Computed values

Within PBEsol, niobium gallium carbide MAX phase in P6_3/mmc is found to have a volume per atom of 14.2 Å³/atom.

zinc-blende beryllium telluride was studied in PET-OMAD-S+D3(BJ) (machine-learned potential), where its volume per atom equals 21.3 Å³/atom.

When GaAs (F-43m) at ambient pressure is measured, the volume is 22.59 Å³/atom (diffraction). Within PBEsol, zinc-blende gallium arsenide (at 8 GPa) is found to have a volume per atom of 20.7 Å³/atom.

Experiment gives unstrained AlN (P63mc) a volume of 10.43 Å³/atom (diffraction). wurtzite aluminum nitride (+2% biaxial strain in the (0001) plane) was studied in PET-OMAD-S (machine-learned potential), where its volume per atom equals 10.8 Å³/atom.